Crystal, Space group, Case, expt., Functional, Calculated minimum direct energy gap [eV]
CdZnO2, Pmn21, -, -, PBE+U, 0.366
indium gallium zinc oxide (InGaZnO4), R3m, -, "InGaZnO4 (R-3m): band gap 3.27 eV (powder, optical gap)", GGA-PBE, 1.113
zinc blende gallium mononitride (110) surface, F-43m, 9.5 Å film, "bulk GaN (sphalerite, F-43m): band gap 3.27 eV", DFT-LDA, 1.718
Bi5SbTe9, Cm, "2D sheet, 2 layers", -, HSE06@PBE, 0.822